DFT results

Q: What does DFT-r2SCAN give for the (100) surface of MgCdS2 (Pna21) (10.6 Å film)?
A: The surface energy is 0.5 J m-2.

Task: estimate the DFT-r2SCAN result for neutral antisite Al on the Hf sublattice (Al_Hf) in Al3Hf2Zr2 (Cmmm, no. 65) (periodic cell with 28 atoms).
Answer: electronic DOS in a window of about ±0.4 eV centered on the Fermi energy 0.568 states/eV per atom

In experiments on NNbO (P21/c), the volume is 10.65 Å³/atom (diffraction).
Q: What does DFT (LDA) give for NNbO (C2/m, no. 12)?
A: The mean atomic volume is 13 A^3/atom.

Task: estimate the mBEEF result for MgHfBi (I4/mmm).
Answer: electronic DOS in a window of about ±0.4 eV centered on the Fermi energy 0.428 states/eV per atom

Q: What does DFT-PBEsol give for a substitutional O impurity at the F site (O_F) in CuF4Sr (I4/mcm, no. 140) (1/16 substitution) (remark: doubtful)?
A: The substitution energy is 2.9 eV.

Q: What does HSE06+D3(BJ) give for neutral antisite Te on the Ti sublattice (Te_Ti) (9-fold site) in Te2Ti3 (I4/mmm, no. 139) (supercell of 45 atoms, under titanium-rich conditions) (remark: doubtful: it includes the strain energy of another functional's geometry)?
A: The energy of formation is 1.4 eV.

Task: estimate the HSEsol result for BiGa4P3 (P-43m, no. 215).
Answer: calculated energy gap 0.6 eV

Q: What does MACE-MPA-0 (machine-learned potential) give for SnTe4Zr(110) surface (Imma, no. 74) (11.2 Å thick film)?
A: The surface energy is 0.2 J m-2.

Q: What does PET-OMat-S+D3(BJ) (machine-learned potential) give for AsCdISr (R-3m, no. 166)?
A: The enthalpy of formation is -1.1 eV per atom.

Task: estimate the PET-MAD-S 1.6 (machine-learned potential) result for Ga4IrRh2Sr (R-3m, no. 166) (remark: without LO-TO splitting).
Answer: highest phonon wavenumber at q = 0 (without LO–TO splitting) 219 1/cm

Q: What does DFT-PBEsol give for Ni4Pt5(110) surface (I4/mmm, no. 139) (11.3 Å thick film)?
A: The net spin moment is 0.5 μ_B/atom.

Task: estimate the optB86b-vdW result for a substitutional Se impurity at the S site (Se_S) (site 2 of 2) in Ag2S3SnTeZn (P1, no. 1) (1/15 substitution) (remark: doubtful: it includes the strain energy of another functional's geometry).
Answer: substitution energy 0.3 eV